crystal & symmetry & system & experiment & functional & remark & result \\
\hline
ZrTi3O8 & P2/m & -2% biaxial strain in the (010) plane & - & HSE06 & - & calculated electronic band gap 3.59 eV \\
CdRh$_2$O$_4$ & No. 141 & lattice parameters set to MgRh$_2$O$_4$ values & - & HSE06@PBE & - & calculated electronic band gap 2.65 eV \\
Pt$_3$Ag$_5$ & No. 6 & - & - & EAM (force field) & - & bulk modulus K 135 GPa \\
SrPbAsI & No. 25 & - & - & rev-vdW-DF2 & - & ΔH$_f$ -0.77 eV per atom \\
HfSiC$_2$ & No. 8 & - & - & LDA & - & calculated minimum direct band gap 0.767 eV \\
La$_2$AgInSb$_4$ & No. 115 & - & - & PBEsol & - & DOS within ~0.2 eV of E$_F$ 0.445 states/eV per atom \\
cubic KSF & - & - & - & PBE & - & total (electronic + ionic) dielectric constant 6.0 \\
Ti3AlC & Pm-3m & - & - & rSCAN & - & DOS within ~0.2 eV of E$_F$ 0.569 states/eV per atom \\
TaNbO$_5$ & No. 6 & under uniaxial strain of +1% in the [001] direction & - & PBEsol & - & average volume per atom 13.8 Å³/atom \\
MgH$_2$MoO$_5$ & No. 2 & under uniaxial strain of +2% in the [001] direction & - & MACE-MPA-0+D3(BJ) (machine-learned potential) & - & strain energy per atom 1.375 meV per atom; uniaxial stress (tension positive) 1.782 GPa \\
BaPbTi$_2$O$_6$ & No. 107 & - & - & PBE & - & ρ 6.248 g cm⁻³; ⟨d$_{NN}$⟩ 2.021 Å; a 5.490 Å; c-axis lattice parameter 9.457 Å; mean Pb-site bond distance (CN = 12) 2.922 Å \\
A-lanthanum sesquioxide & - & under uniaxial strain of +0.75% in the [1-100] direction & unstrained La2O3 (P-3m1): highest zone-centre phonon = 408 cm⁻¹ (single crystal, Raman spectroscopy) & PBEsol & without LO-TO splitting & top zone-centre optical mode 439 cm-1 \\